Ca2 H6 Pb1 (P-3m1) by GGA-PBE → c44 23.20 GPa
KNbO3 (Pm-3m) by revPBE (remark: without LO-TO splitting) → top zone-centre optical mode 454 cm-1; vs observed: highest zone-centre phonon = 826 cm⁻¹ (cubic, 710 K, LO3 mode, IR reflectance)
PbAl2HfO6 (P4/mmm), at 6 GPa by GGA-PBEsol → calculated electronic band gap 2.2 eV
Pb3S2Te (I4/mmm) by GGA-PBE (remark: doubtful: the gap is so narrow that the bands may be crossed or inverted) → calculated electronic band gap 0.1 eV
Al3 In2 N6 Y1 (P3m1), lattice parameters set to YAl3Ga2N6 values by GGA-PBEsol → calculated smallest direct gap 1.356 eV
Ag2 As2 Sr1 (P4/nmm) by SCAN → density of states within about 0.2 eV of the Fermi energy 0.282 states/eV per atom
PbCd3S2Se2 (Cm), +2% biaxial strain in the (100) plane by GGA-PBEsol (remark: doubtful: the gap is so narrow that the bands may be inverted) → conduction-band effective mass 0.24 mₑ
As2 In4 N1 P1 (Pm), -1.2% uniaxial deformation along [010] by PBEsol+D3 → cell volume per atom 24 A^3/atom
trigonal selenium, -2.25% uniaxial deformation along [11-20] by DFT-LDA → conduction-band effective mass 0.08 mₑ
kesterite copper nickel tin sulfide, -0.75% isotropic strain within the (001) plane by GGA-PBEsol → lattice constant a 5.215 angstrom, lattice constant c 10.77 angstrom, ρ 4.905 g/cm³, nearest-neighbor distance averaged over all atoms 2.233 angstrom, minimum first-shell distance around Cu 2.254 angstrom, longest Cu bond length in the first coordination shell 2.260 angstrom
zincblende gallium nitride by LAK → VRH Poisson's ratio 0.278, empirically predicted hardness HV 13.42 GPa, longitudinal wave velocity of the polycrystalline aggregate 7.005 km s⁻¹, polycrystalline shear wave velocity 3.883 km s⁻¹, ΘD (elastic) 565.7 K; vs observed: Knoop hardness = 1830 kgf/mm² (zincblende); GaN (P63mc): Poisson's ratio = 0.183 (298 K), transverse speed of sound = 4.444 km/s (single crystal, average of measured single-crystal elastic constants), Debye temperature = 600 K (298 K); GaN (wurtzite, P63mc): longitudinal speed of sound = 8 km/s
Ge1 Se4 Sn1, 2D form by PBE+D3(BJ) → VBM depth below vacuum 5.9 eV
K3 Nb2 O9 Ta1 (Cm) by GGA-PBEsol → ΔHf -2.7 eV/atom
orthorhombic platinum silicide by DFT-LDA → density of states within about 0.4 eV of the Fermi energy 0.254 states/eV per atom
Ba3 O9 Sn1 Ti2 (Cmm2) by GGA-PBEsol (remark: doubtful) → hole effective mass (harmonic mean over directions) 1.087 mₑ
gallium(II) sulfide (P63mc) by revTPSS (remark: doubtful: it includes the strain energy of another functional's geometry) → ΔHf -0.6 eV/atom; vs observed: GaS (P63/mmc): formation enthalpy = -1.08 eV/atom (298 K)
fcc iron (Fm-3m) by SevenNet-l3i5 (machine-learned potential) (remark: not the ground state) → cell volume per atom 11 A^3/atom; vs observed: volume = 11.89 Å³/atom (diffraction)
ZrPtS4 (P2/m), -1.5% uniaxial strain along [010] by vdW-DF-C09 → calculated smallest direct gap 0.696 eV
ScAlN2 (R-3m) by DFT-LDA → ΔHf -1.9 eV/atom
Ca1 O2 Sr1 (R-3m), at p = 4 GPa by GGA-PBE (remark: without LO-TO splitting) → top zone-centre optical mode 455 cm-1
6H-silicon carbide, +2% isotropic strain within the (0001) plane by GGA-PBEsol → calculated smallest direct gap 3.015 eV; vs observed: unstrained SiC (3C, F-43m): smallest direct gap = 6.0 eV (298 K)
Ca2 Cl2 O2 Pd1 (I4/mmm) by GGA-PBEsol → ρ 4.117 g/cm³, nearest-neighbor distance averaged over all atoms 2.389 angstrom, lattice constant a 3.969 angstrom, lattice constant c 14.82 angstrom, average distance from the Pd site to its 4 nearest neighbors 1.985 angstrom
LiCaP (P-62m) by r²SCAN+rVV10 → conduction-band effective mass 0.39 mₑ
Cd1 K4 P2 (R-3m), lattice parameters set to K4ZnP2 values by GLLB-SC → calculated smallest direct gap 3.049 eV
HfTe2 (P-3m1), -2% biaxial strain in the (0001) plane by rev-vdW-DF2 → density of states within about 0.2 eV of the Fermi energy 0.263 states/eV per atom, Fermi velocity averaged over the Fermi surface 5.016 10⁵ m/s, total energy per atom referenced to zero strain 7.274 meV atom⁻¹, average in-plane stress (tensile positive) -1.889 GPa
O8 Sc1 Ta2 Y1 (P2), +1.5% uniaxial deformation along [100] by DFT-LDA (remark: doubtful) → hole effective mass (harmonic mean over directions) 1.911 mₑ
Ir1 Pt1 (R-3m) by GGA-PBE → density of states within about 0.4 eV of the Fermi energy 1.254 states/eV per atom
Mg3Bi2S2Cl8 (C2/m) by PET-OMAD-S+D3(BJ) (machine-learned potential) → cell volume per atom 23 A^3/atom
Cl1 P1 Si1 (P1), +1.6% uniaxial deformation along [001] by r²SCAN+D3(BJ) → lattice constant a 5.443 angstrom, unit cell dimension b 5.416 angstrom, lattice constant c 6.261 angstrom, ρ 1.975 g/cm³, nearest-neighbor distance averaged over all atoms 2.077 angstrom, minimum first-shell distance around Si 2.051 angstrom
W2MoSi6 (C2/m), +1% biaxial strain in the (010) plane by MACE-MPA-0 (machine-learned potential) (remark: without LO-TO splitting) → top zone-centre optical mode 388 cm-1
Ni1 Pd1 Pt2 Si4 (Pm), at p = 8 GPa by r²SCAN → lattice constant a 5.390 angstrom, unit cell dimension b 3.463 angstrom, lattice constant c 5.870 angstrom, ρ 10.12 g/cm³, nearest-neighbor distance averaged over all atoms 2.350 angstrom, minimum first-shell distance around Pt 2.386 angstrom
YNiO3 (R-3c) by GGA-PBE → density of states within about 0.2 eV of the Fermi energy 0.388 states/eV per atom